First-principles data

1. beta-silver aluminate: DFT-r2SCAN volume per atom 12.7 Å3/atom; vs measured: volume = 12.73 Å³/atom (diffraction)
2. BiFe0.625Al0.375O3 in R3c, random alloy: r²SCAN+U volume per atom 12.1 Å3/atom
3. monoclinic InCrBr6 in C2, #5: r²SCAN+U+rVV10 volume per atom 28.9 Å3/atom
4. La2NiPt0.25Ti0.75O6 in P2_1/c, #14, substitutionally disordered alloy: r²SCAN+U volume per atom 12.3 Å3/atom
5. MoTe1.767Se0.233 in P6_3/mmc, #194, substitutionally disordered alloy: r²SCAN+rVV10 volume per atom 25.2 Å3/atom
6. orthorhombic LiI·H2O in Pmma, #51: r²SCAN+rVV10 volume per atom 15.1 Å3/atom
7. NaCl-type scandium monoselenide: DFT-r2SCAN volume per atom 20.4 Å3/atom; vs measured: volume = 20.09 Å³/atom (diffraction)
8. Ba2Ir3O10 in C2/m: DFT-r2SCAN volume per atom 13.0 Å3/atom